Computed values

trigonal Al2GaP3 (No. 156), P = 8 GPa by WC -> calculated band gap 1.27 eV
rhombohedral CsCaSCl (No. 160), constrained to the CaTlSCl lattice by LDA (VWN) -> calculated band gap 2.84 eV
orthorhombic CdSiAsP (No. 24) by HSE -> calculated band gap 1.88 eV
Fr2RbBiH5F (I4mm) by HSE12 -> calculated band gap 3.22 eV
In2GaAlN4 (P-42m) by revTPSS -> calculated band gap 0.66 eV
tetragonal GeSiC2 (No. 115), under biaxial strain of +2% in the (001) plane by HSE -> calculated band gap 2.51 eV
orthorhombic Ta2O5 (No. 59) by r²SCAN -> calculated band gap 2.86 eV; vs experiment: Ta2O5 (Amm2): band gap = 4.0 eV (powder, diffuse reflectance)
rhombohedral ZrNiO3 (No. 148) by TASK -> calculated band gap 2.37 eV